zinc-blende InP (space group F-43m) (-0.5% [111] uniaxial strain) was studied in PET-MAD-S 1.6 (machine-learned potential), where its volume per atom equals 26 A^3/atom. Experiment gives unstrained InP (F-43m) a volume of 25.03 Å³/atom (diffraction).
Within LDA, In4P3As (space group P-43m) is found to have a volume per atom of 25 A^3/atom.
ceria (CeO2) (under an applied pressure of 2 GPa) was studied in LDA, where its volume per atom equals 13 A^3/atom. In experiments on CeO2 (Fm-3m) at ambient pressure, the volume is 13.18 Å³/atom (298 K, diffraction).
Within EAM (force field), face-centered cubic Pd (under an applied pressure of 8 GPa) is found to have a volume per atom of 14 A^3/atom. Measurements on Pd (Fm-3m) at ambient pressure find a volume of 14.71 Å³/atom (diffraction).
Sc4AsP3 (space group Pm-3m) was studied in LDA, where its volume per atom equals 18 A^3/atom.
C15 LaRh2 was studied in r²SCAN, where its volume per atom equals 19 A^3/atom. When it is measured, the volume is 18.63 Å³/atom (diffraction).
InGa3Sb4 (space group P-43m) was studied in PET-OMAD-S (machine-learned potential), where its volume per atom equals 30 A^3/atom.
wurtzite ZnO (space group P63mc) ((0001) in-plane biaxial strain of +1%) was studied in GGA-PBEsol, where its volume per atom equals 12 A^3/atom. Experiment gives unstrained ZnO (P63mc) a volume of 11.80 Å³/atom (diffraction).